Calculated properties

As1 Mo1 Sb1 Te2 (P3m1, No. 156) by HSE06+D3 => computed E_gap 0.00 eV
M'-lutetium orthotantalate (P2/c, No. 13) by hybrid DFT (HSE06) => computed E_gap 5.79 eV
Lu8 Nb8 O31 (P1, No. 1) by DD-RSH-CAM with spin-orbit coupling => computed E_gap 2.63 eV
BaHfSbP (P4/nmm) by hybrid DFT (HSE06) => computed E_gap 0.00 eV
Se2 Si1 Sr4 (I-42d, No. 122) by hybrid DFT (HSE06) => computed E_gap 1.43 eV
Bi3Ga2IrO9 (P-3) by QSGW => computed E_gap 2.95 eV
Ga1 Li1 Mg2 Te4 (I-4, No. 82) by hybrid DFT (HSE06) => computed E_gap 2.48 eV
Ag1 Cu4 La1 (F-43m, No. 216) by DFT (r2SCAN) => computed E_gap 0.00 eV
CrBO3 (R-3c) by hybrid DFT (HSE06) => computed E_gap 4.51 eV
Cs2NiW3O12 (R32) by hybrid DFT (HSE06) => computed E_gap 2.08 eV
C-type neodymium sesquioxide by hybrid DFT (HSE06) (remark: 4f levels left out) => computed E_gap 5.15 eV; vs measured: Nd2O3 (Ia-3): optical gap 4.8 eV (give or take 0.1, at an unstated temperature, by spectroscopic ellipsometry, on an epitaxial film)
MgHgTe2 (R3m) by hybrid DFT (HSE06) => computed E_gap 1.03 eV
GaBH4 (F-43m) by hybrid DFT (HSE06) => computed E_gap 4.38 eV
MnV2O4 (Fd-3m) by DFT (r2SCAN) => computed E_gap 0.22 eV
C16 Ge1 Si15 (Pm, No. 6) by r²SCAN+rVV10 => computed E_gap 2.41 eV
RbKSnO3 (C2/c) by hybrid DFT (HSE06) => computed E_gap 3.84 eV
Al11 In3 O18 (R32, No. 155) by hybrid DFT (HSE06) => computed E_gap 0.78 eV
beryllium silicon nitride (P-4m2, No. 115) by DFT (r2SCAN) => computed E_gap 4.04 eV
Ni3Pd4 (C2/m) by DFT (r2SCAN) => computed E_gap 0.00 eV
L21 Co2MnGe by DFT (r2SCAN) => computed E_gap 0.00 eV; vs measured: band gap 0 eV (L21 Heusler, metallic, no gap)
Cl6 Mg3 S4 Se4 W4 (P1, No. 1) by G0W0 with spin-orbit coupling => computed E_gap 2.15 eV
Cu2 O7 Th1 Ti2 (P4_22_12, No. 94) by hybrid DFT (HSE06) => computed E_gap 1.99 eV
NaCa12BiSn4Te18 (P4/mmm) by hybrid DFT (HSE06) => computed E_gap 0.57 eV
Cs1 Cu2 S4 Ta1 (C2/m, No. 12) by hybrid DFT (HSE06) => computed E_gap 0.00 eV